DFT results

formula  space group  system  method  remark  result  measured
InGa3Al2N6  R3  -  GGA-PBEsol  -  E$_{f}$ -0.80 eV per atom  -
GeHfO$_{4}$  #187  -  LAK  -  average electron effective mass 0.65 m_e  -
C$_{2}$SiSn  #156  -2.25% biaxial strain in the (0001) plane  LDA  without LO-TO splitting  ω$_{max}$(Γ) 822 cm-1  -
rock-salt MgO  -  +1.6% biaxial strain in the (111) plane  rigid-ion Morse (force field)  -  volume 9.7 A^3/atom  unstrained MgO (Fm-3m): volume 9.34 Å³/atom (diffraction)
CuFe$_{5}$Se$_{6}$  #164  -3% uniaxial strain along [11-20]  GGA-PBEsol  doubtful  spin polarization near E$_{F}$ -28.86 %; largest on-site spin moment 1.929 μ_B  -
C$_{3}$Li$_{2}$  #12  -  SevenNet-l3i5 (machine-learned potential)  -  volume 9.1 A^3/atom  -
AgF$_{4}$Sc  #166  -  LDA (VWN)  doubtful  directionally averaged hole effective mass (harmonic mean) 4.499 m_e  -
GeS$_{3}$Sn$_{2}$  #164  -  HSE  doubtful: the step to a band edge, which was taken from another method's bands, may not hold here  computed E$_{g}$ 0.00 eV  -
C1b MnPtSb  -  -  optB86b-vdW  -  volume 19.8 A^3/atom  volume 19.81 Å³/atom (diffraction)
AsNbO$_{4}$  #33  +1.6% uniaxial strain along [001]  HSE06@PBE  -  computed E$_{g}$ 4.44 eV  -
Al$_{5}$In$_{2}$P$_{2}$Sb$_{5}$  #8  -  PET-OMat-S (machine-learned potential)  without LO-TO splitting  ω$_{max}$(Γ) 381 cm-1  -
SeSn$_{2}$Te  #166  at 1.5 GPa  GGA-PBEsol  -  softest optical mode frequency at q = 0 (negative if unstable) 51.75 cm-1  -
HfZr2CN2  P3m1  -2% biaxial strain in the (11-20) plane  LAK  -  computed E$_{g}$ 0.00 eV  -
HfN$_{5}$Nb$_{2}$Ti$_{2}$  #160  -2% uniaxial strain along [0001]  GGA-PBE  -  volume 10.4 A^3/atom  -
IrTe2  P-3m1  -  r2SCAN+rVV10  -  volume 24.5 A^3/atom  IrTe2 (C2): volume 23.77 Å³/atom (100 K, diffraction)
Cu$_{2}$GaInO$_{4}$  #187  +0.75% uniaxial strain along [0001]  BLYP+D3(BJ)  -  ΔE vs. the undeformed cell 0.597 meV per atom; tension-positive uniaxial stress 2.190 GPa  -